Simulation summary

Q: What does PET-MAD-S 1.6 (machine-learned potential) give for rhombohedral Al$_7$PAs$_6$ (#146)?
A: The bulk modulus K is 70 GPa.

Q: What does GGA-PBE give for hexagonal In$_6$GaSb (#187)?
A: The electronic density of states near the Fermi level (within about 0.2 eV) is 0.537 states/eV per atom.

Task: estimate the HSE06@PBE result for trigonal Rb$_2$SnF$_6$ (#164) (cell parameters taken from Rb$_2$GeF$_6$).
Answer: theoretical lowest direct bandgap 7.628 eV

In the lab, unstrained Te (P3221) shows a highest zone-centre phonon of 142 cm⁻¹ (Raman).
Q: What does PBE+D3(BJ) give for trigonal Te (P3121) (+2% biaxial strain in the (0001) plane, other dimensions held) (remark: without LO-TO splitting)?
A: The ω$_{max}$(Γ) is 127 cm-1.

Task: estimate the GGA-PBEsol result for tetragonal Ga1 Na1 Te2 (I4/mcm, tetragonal).
Answer: ΔE$_f$ -0.57 eV atom⁻¹

Q: What does PBE0@PBE give for 2H-WTe$_2$ (#194) (-0.75% (0001) biaxial strain)?
A: The theoretical lowest direct bandgap is 2.267 eV.

Task: estimate the GGA-PBE result for trigonal LaAgZnAs$_2$ (#156) (under +1.8% shear between [1-100] and [0001]).
Answer: theoretical band gap E$_g$ 0.25 eV

Task: estimate the r²SCAN result for trigonal Hf$_3$ZrNb$_2$N$_6$ (#156).
Answer: ΔE$_f$ -1.72 eV atom⁻¹